{"compound": "Mn (manganese)", "space_group": "Fm-3m", "measured": "Mn (I-43m): volume = 12.20 Å³/atom (diffraction)", "method": "MEAM (force field)", "cell volume per atom [Å³/atom]": 12.5}
{"compound": "SnGe", "space_group": "F-43m", "method": "PET-OMat-S (machine-learned potential)", "cell volume per atom [Å³/atom]": 30.0}
{"compound": "Fe2CoPt3Ni2", "space_group": "Fmm2", "method": "PBEsol", "cell volume per atom [Å³/atom]": 12.6}
{"compound": "3R graphite (carbon)", "measured": "volume = 8.74 Å³/atom (diffraction)", "method": "r2SCAN+rVV10", "cell volume per atom [Å³/atom]": 8.7}
{"compound": "K2AgInBr6", "space_group": "Fm-3m", "method": "PBEsol", "cell volume per atom [Å³/atom]": 31.7}
{"compound": "Al3AsP2", "space_group": "Cmc2_1", "method": "PET-OMat-S (machine-learned potential)", "cell volume per atom [Å³/atom]": 21.7}
{"compound": "ilmenite-type LiTaO3", "space_group": "R-3", "measured": "LiTaO3 (R3c): volume = 10.56 Å³/atom (diffraction)", "method": "SevenNet-0 (machine-learned potential)", "cell volume per atom [Å³/atom]": 11.5}
{"compound": "NbV3O10", "space_group": "Pm", "method": "r2SCAN", "cell volume per atom [Å³/atom]": 14.4}
{"compound": "TlGaTe2", "space_group": "I4/mcm", "measured": "volume = 30.48 Å³/atom (diffraction)", "method": "SevenNet-l3i5 (machine-learned potential)", "cell volume per atom [Å³/atom]": 32.4}
{"compound": "orthorhombic tridymite (SiO2)", "space_group": "C2221", "measured": "volume = 15.08 Å³/atom (diffraction)", "method": "PBE", "cell volume per atom [Å³/atom]": 15.7}
{"compound": "CsKLiLaCl6", "space_group": "I-4m2", "method": "PET-OMat-S (machine-learned potential)", "cell volume per atom [Å³/atom]": 31.0}
{"compound": "ordered Ga0.6Al0.4P0.8As0.2", "space_group": "Cm", "method": "MACE-MPA-0 (machine-learned potential)", "cell volume per atom [Å³/atom]": 21.3}
{"compound": "β-tin silicon", "measured": "Si (Fd-3m): volume = 20.02 Å³/atom (300 K, diffraction)", "method": "PET-OMAD-S (machine-learned potential)", "cell volume per atom [Å³/atom]": 15.0}
{"compound": "cubic perovskite SrNbO3", "measured": "SrNbO3 (Pnma): volume = 13.07 Å³/atom (diffraction)", "method": "MACE-MPA-0 (machine-learned potential)", "cell volume per atom [Å³/atom]": 13.6}
{"compound": "antiperovskite Ca3NBi", "measured": "volume = 23.36 Å³/atom (diffraction)", "method": "PBEsol", "cell volume per atom [Å³/atom]": 22.8}
{"compound": "FeB (iron monoboride)", "space_group": "Cmcm", "measured": "FeB (Pnma): volume = 8.23 Å³/atom (300 K, diffraction)", "method": "PBE", "cell volume per atom [Å³/atom]": 8.0}